1. CeRh2Si (Cmcm): DFT (PBE) D_calc 8.46 g/cc, E_compound − E_competing phases -17 meV/atom, E_coh 6.08 eV atom⁻¹, DOS at EF 1.31 per eV per atom
2. Ba2GdWO6 (R-3): r²SCAN+U calculated direct band gap 1.56 eV
3. BaAu2 (Pnma): DFT (PBE) volume per atom 30 Å³ per atom; vs lab value: BaAu2 (P6/mmm): volume 27.44 Å³/atom (diffraction)
4. β-SrCN2 (R-3m): DFT (PBE) K0 57 GPa
5. ScNi2CuAu2 (Cm): DFT (r2SCAN) K0 158 GPa
6. Li5CuF6 (C2/m): hybrid DFT (HSE06) calculated Eg 4.2 eV
7. Tl2O2F (C2/m): hybrid DFT (HSE06) calculated Eg 1.6 eV
8. Li2CeN2 (P-3m1): hybrid DFT (HSE06) calculated Eg 2.7 eV
9. KNiTe3 (P63/mmc): r²SCAN+rVV10 D_calc 5.28 g/cc, E_compound − E_competing phases 160 meV/atom, E_coh 3.06 eV atom⁻¹, DOS at EF 0.20 per eV per atom
10. CsNiO2 (Cmcm): DFT (r2SCAN) formation energy from the elements -1.3 eV atom⁻¹
11. Sc4Pt7Ga6 (Im-3m), pair: Ga Pt: PET-MAD, in a cluster expansion on structures that the potential relaxed and DFT didn't antisite fraction at 1000 K from an MLIP-based cluster expansion 0.0 %, energy of ordering from the cluster expansion of a machine-learned force field 211 meV/atom
12. Pr2CoAlO6 (C2/m), non-spin-polarized: DFT (r2SCAN) formation energy from the elements -3.0 eV atom⁻¹
13. TiMnCoSi (P42/mmc): DFT (r2SCAN) net magnetic moment μ 0.0 μ_B/atom
14. ScFeSi (Pnma): DFT (r2SCAN) formation energy from the elements -0.6 eV atom⁻¹
15. Ba2CaAl3Si3 (P-62m): DFT (r2SCAN) calculated Eg 0.0 eV
16. Si2O3Br2 (C2): rev-vdW-DF2 formation energy from the elements -2.1 eV atom⁻¹
17. BaMgZn4P4 (P-3m1): DFT (r2SCAN) modulus of rigidity 40 GPa, Young's modulus 102 GPa
18. Lu2CSb (P63/mmc): DFT (r2SCAN) modulus of rigidity 56.7 GPa, Young's modulus 143 GPa
19. Li2Sr6Cr2ON8 (P-1): DFT (r2SCAN) formation energy from the elements -1.2 eV atom⁻¹
20. Tl2Zr(BO3)2 (R-3), non-spin-polarized: r²SCAN+rVV10 D_calc 4.88 g/cc, E_coh 6.11 eV atom⁻¹
21. cupric oxide (CuO) (P6222): DFT (PBE) K0 161 GPa
22. CaAl2ThO6 (Imm2): hybrid DFT (HSE06) calculated direct band gap 6.32 eV, D_calc 6.74 g/cc
23. YNiGe3 (Cmmm): DFT (r2SCAN) K0 107 GPa
24. Fe4B6O13 (I-42m): r²SCAN+U K0 191 GPa